r²SCAN predicts that BaMn2N2 (barium manganese nitride) (I4/mmm) has a largest atomic moment of 3.28 μB, a magnetisation of 0.00 T and a lead of parallel spins over the best other order of -670 meV per magnetic atom.

r²SCAN gives C2Na13P2Y3 (P4/mmm) a density of 1.71 g/cm³, an energy above competing phases of 73 meV/atom, a cohesive energy of 2.78 eV/atom and a states at Fermi level of 0.37 per eV per atom.

GW (G0W0 from r²SCAN) gives KSnSb (potassium tin antimonide) (P63mc) (start: r²SCAN) a computed band gap of 0.98 eV. Measurements on it find a band gap of 0.54 eV (powder, diffuse reflectance).

r²SCAN gives NaNiH3 (sodium nickel hydride) (Pm-3m) a net moment of 0.00 μB per atom.

Boltzmann equation in r²SCAN gives NaMg4V3O12 (sodium magnesium vanadium oxide) (I-42d) (temperature: 300) a mean lattice thermal conductivity in r2SCAN at 300 K of 4.82 W/(m K), a lattice thermal conductivity in its worst direction at 300 K by the Boltzmann equation in r2SCAN of 3.72 W/(m K), a ratio of the best direction's lattice thermal conductivity to the worst's at 300 K by the Boltzmann equation in r2SCAN of 1.44, a mean width of the phonons, as a share of their frequency, at 300 K by the Boltzmann equation in r2SCAN of 1.8 % and a share of the lattice thermal conductivity that is tunnelling between modes at 300 K by the Boltzmann equation in r2SCAN of 17 %.

r²SCAN, from the optical spectrum predicts that intermetallic Sr2Mg15Hg2 (R-3m) has a plasma energy of the free electrons of 3.82 eV.

r²SCAN+D4 predicts that Ge2As2Te5 (P-3m1) has a density of 6.28 g/cm³ and an energy above competing phases of 39 meV/atom. In the lab, it shows a density of 6.3 g/cm³ (trigonal, X-ray density).

r²SCAN gives MgWO4 (Cmcm) a net moment of 0.00 μB per atom.

HSE predicts that Sr2AlAsO6 (Fm-3m) has a net moment of 0.00 μB per atom.

r²SCAN gives BrLi4N (R-3m) an electronic permittivity of 3.95, a lowest optical vibration of 114 cm⁻¹, a highest vibration at Γ, with the longitudinal shift of 700 cm⁻¹ and a polar coupling factor 1/ε∞ − 1/ε0 of 0.148.

HSE gives monoclinic Cu2S3Si (Cc) a computed band gap of 2.52 eV. Experiment gives Cu2S3Si (Cc) a band gap of 2.56 eV (powder).

r²SCAN gives Ni2PtCuN (nickel platinum copper nitride) (P4/mmm) an energy of formation of 0.00 eV per atom.